Benchmark for CuSbS2 (Pnma)

Direct gap. Calculations give 1.67 eV with HSE06, 0.94 eV with LDA (VWN), 0.88 eV with r²SCAN, 0.69 eV with PBE, 1.71 eV with HSEsol, 1.22 eV with LDA+U, 2.29 eV with B3LYP, 0.92 eV with RPBE, 0.98 eV with PBE+D3(BJ), 0.85 eV with LDA, 1.88 eV with HSE06+D3, 1.00 eV with optB88-vdW, 0.94 eV with PBEsol and 1.00 eV with r2SCAN+rVV10. In the lab it is 1.41 eV (smallest direct gap, orthorhombic chalcostibite, powder, UV-VIS-NIR diffuse reflectance).

Band gap. Calculations give 0.73 eV with optB88-vdW, 0.64 eV with RPBE+D3, 1.71 eV with HSE06+D3, 0.56 eV with LDA, 0.91 eV with LDA+U, 1.51 eV with HSE06, 0.64 eV with PBE, 0.62 eV with PBEsol, 0.66 eV with LDA (VWN), 1.60 eV with an optimally tuned hybrid with spin-orbit coupling, 1.44 eV with HSEsol, 1.82 eV with DD-RSH-CAM with spin-orbit coupling, 1.59 eV with GLLB-SC and 0.84 eV with r²SCAN. In the lab it is 1.5 eV (optical gap, surface oxidised to antimony oxide, optical measurements) and 1.4 eV (powder, diffuse reflectance).

Formation energy. Calculations give -0.341 eV/atom with HSEsol, -0.22 eV/atom with PBE, -0.367 eV/atom with PET-OMAD-S+D3(BJ) (machine-learned potential), -0.288 eV/atom with HSE06, -0.295 eV/atom with PBEsol, -0.231 eV/atom with r2SCAN+rVV10, -0.27 eV/atom with r²SCAN, -0.326 eV/atom with HSE06+D3, -0.342 eV/atom with PBE+D3(BJ) and -0.296 eV/atom with PET-OMAD-S (machine-learned potential). In the lab it is -126.9 kJ/mol, or -0.3288 eV/atom (formation enthalpy, powder, 298 K, EMF with a Cu+ solid electrolyte).

Volume. Calculations give 20.93 Å³/atom with PET-MAD-S 1.6 (machine-learned potential), 20.02 Å³/atom with PET-OMAD-S (machine-learned potential), 20 Å³/atom with PBEsol, 23.61 Å³/atom with PBE, 20.04 Å³/atom with PBE+D3(BJ), 22.28 Å³/atom with RPBE, 23.41 Å³/atom with HSE06, 21.21 Å³/atom with PET-OMat-S (machine-learned potential), 19.7 Å³/atom with HSE06+D3, 22.24 Å³/atom with r2SCAN+rVV10, 19.11 Å³/atom with PET-OMAD-S+D3(BJ) (machine-learned potential), 20.13 Å³/atom with HSEsol and 22.3 Å³/atom with r²SCAN. In the lab it is 20.69 Å³/atom (diffraction) and 20.70 Å³/atom (diffraction).

Lattice thermal conductivity at 300 K. Calculations give 4.29 W/(m K) with Boltzmann equation in the hybrid HSE06+D3, by the Boltzmann equation in HSE06, 3.1 W/(m K) with Slack's formula on r2SCAN+D3's elastic constants and 3.48 W/(m K) with Boltzmann equation in r2SCAN+rVV10. In the lab it is 1.5 W/(m K) (thermal conductivity, 300 K).